Simulation summary

Within DFT-LDA, Ti3C2N (Immm) (under 9 GPa) is found to have a theoretical energy gap of 0.00 eV.
Within GGA-PBEsol, Zr4MoGa3 (I4/mcm) (under 16 GPa) is found to have a theoretical energy gap of 0.00 eV.
Within DFT-LDA, Ni4AgPdSn8 (C2/m) (biaxial ε∥ = -1%, (001) plane) is found to have a theoretical energy gap of 0.00 eV.
ordered Cs0.5K0.5CuC2 (P4/mmm) (+1.5% biaxial strain in (001), no Poisson relaxation) was studied in HSEsol, where its theoretical energy gap equals 3.04 eV.
Within HSEsol, Y3Pt4As4 (Immm) (on the lattice of Y3Ni4As4) is found to have a theoretical energy gap of 0.00 eV.
Ag2CuSbS4 (I-42m) was studied in HSE12, where its theoretical energy gap equals 1.02 eV.
ordered Sc0.2Al0.8N (Immm) was studied in GGA-PBEsol, where its theoretical energy gap equals 1.69 eV. When Sc0.2Al0.8N (wurtzite, P63mc) is measured, the band gap is 5.4 eV (film, optical absorption).
Pb2ZrO4 (I4/mmm) (at 12 GPa) was studied in evGW0@PBEsol, where its theoretical energy gap equals 2.33 eV.
Pt3SeS3Te2 (P3m1) (P3m1 order with 17% unlike pairs) was studied in OFR2, where its theoretical energy gap equals 0.00 eV.
Within HSE06 hybrid DFT, divanadium nitride (V2N) (I41/amd) is found to have a theoretical energy gap of 0.00 eV.
Within GGA-PBEsol, Sr2P2O2Se3 (C2/m) is found to have a theoretical energy gap of 0.55 eV.
Ta4ZnSnC2 (P-6m2) was studied in BEEF-vdW, where its theoretical energy gap equals 0.00 eV.
ordered Si0.5Sn0.5 (I-4) was studied in HSE06 hybrid DFT, where its theoretical energy gap equals 1.01 eV.
Within PBEsol+D3(BJ), LiBGeO4 (I-4) (+0.5% biaxial strain in the (110) plane) is found to have a theoretical energy gap of 4.65 eV.
NbI5 (P-1) (at 6 GPa) was studied in HSE06+D3(BJ), where its theoretical energy gap equals 0.77 eV. As measured, NbI5 (phase not stated) at ambient pressure has a band gap of 1.0 eV.
Within optB88-vdW, In2GaAl2As5 (I-4m2) is found to have a theoretical energy gap of 0.27 eV.
ordered Hf0.5Ti0.5Te2 (P2/m) was studied in rev-vdW-DF2, where its theoretical energy gap equals 0.00 eV.
Within r2SCAN meta-GGA, Mn3Ir (I4/mmm) (remark: doubtful) is found to have a theoretical energy gap of 0.00 eV. Experiment gives Mn3Ir (L12 (AuCu3 type), Pm-3m) a band gap of 0 eV (metallic, no gap).
Within HSE06+D3, Hf2TiSe6 (C2/m) (-0.5% uniaxial strain along [010]) is found to have a theoretical energy gap of 0.65 eV.
NbV5C2As2 (Amm2) was studied in TM, where its theoretical energy gap equals 0.00 eV.
copper aluminum ditelluride (CuAlTe2) (I-42d) was studied in HSE06 hybrid DFT, where its theoretical energy gap equals 2.20 eV. When it is measured, the band gap is 2.06 eV (chalcopyrite, 300 K).
Xe (Fm-3m) was studied in DD-r2SCANH, where its theoretical energy gap equals 10.07 eV. Experiment gives Xe (solid, Fm-3m) a band gap of 9.28 eV (exciton absorption spectrum).
AgCu2Ru5 (Cm) was studied in HSE06 hybrid DFT, where its theoretical energy gap equals 0.00 eV.
Within HSE06 hybrid DFT, PrRhNiSnSb (P4/nmm) is found to have a theoretical energy gap of 0.00 eV.